Calculated properties

- InGaSSe [R3m], +3% uniaxial strain along [11-20], other dimensions held: r²SCAN+rVV10 computed lowest direct bandgap 0.981 eV
- AuCu3OS [R3m]: r2SCAN computed lowest direct bandgap 1.343 eV
- SnGe4SeTe4 [R3m]: HSEsol computed lowest direct bandgap 0.670 eV
- In3GaO6 [R3], +3% biaxial strain in the (0001) plane: PBE0@PBE computed lowest direct bandgap 3.082 eV
- CsCl-type CsBr [Pm-3m]: PBEsol+D3 computed lowest direct bandgap 4.686 eV; vs measured: band gap 7.3 eV
- SnGeO3 [C2/m], biaxial ε∥ = -0.75%, (001) plane: rev-vdW-DF2 computed lowest direct bandgap 1.119 eV
- Ga2PAs [P3m1]: GW (G₀W₀@PBE) computed lowest direct bandgap 1.562 eV; vs measured: GaP0.5As0.5 (alloy, F-43m): smallest direct gap 2.04 eV (polycrystal, 1e+17 carriers per cm³, 300 K, electroreflectance)
- YAl4N5 [Immm]: PBE computed lowest direct bandgap 1.885 eV
- PbAs2S4 [Pnma]: PBEsol0 computed lowest direct bandgap 2.210 eV
- Ga5P2As3 [Imm2]: WC computed lowest direct bandgap 0.849 eV; vs measured: GaAs0.6P0.4 (alloy, F-43m): band gap 1.91 eV (300 K)
- PbZrO2Se [P4mm], biaxial ε∥ = +1%, (100) plane: PBE0@PBE computed lowest direct bandgap 3.887 eV
- titanium nitride fluoride [F-43m]: PBE computed lowest direct bandgap 2.360 eV
- potassium tetrafluoropalladate(II) [P4/mmm]: HSE06@PBE computed lowest direct bandgap 3.377 eV
- Sn2Ge2SeTe3 [Pm], biaxial ε∥ = -0.5%, (001) plane: GW (G₀W₀@PBE) computed lowest direct bandgap 0.733 eV
- BaSnF4 [P4/nmm], -1.6% biaxial strain in the (001) plane: PBE+D3(BJ) computed lowest direct bandgap 3.559 eV
- Lu2TaNbO8 [C2]: HSE06@PBE computed lowest direct bandgap 5.835 eV
- KNbS3 [R3m], -0.75% uniaxial strain along [0001]: HSE06@PBE computed lowest direct bandgap 2.561 eV
- GaAlPSb [I212121], +3.6% shear strain between [100] and [001]: PBE0@PBE computed lowest direct bandgap 1.578 eV
- Sr2HfGeO6 [Fm-3m]: HSE06@PBE computed lowest direct bandgap 6.427 eV
- Sc2GaN3 [P-3m1], (0001) plane strained biaxially by +1%, remaining dimensions unchanged: GW (G₀W₀@PBE) computed lowest direct bandgap 3.052 eV
- Zn5S2Se2Te [Imm2]: LDA computed lowest direct bandgap 0.956 eV
- In2AlP2Sb [I-4m2], (001) plane strained biaxially by +1.5%, remaining dimensions unchanged: revPBE computed lowest direct bandgap 0.224 eV
- tin(IV) oxide [Pccn]: HSE06@PBE computed lowest direct bandgap 2.231 eV; vs measured: SnO2 (rutile, P42/mnm): band gap 3.5 eV
- strontium zirconium trioxide [R3m]: HSE06 computed lowest direct bandgap 5.523 eV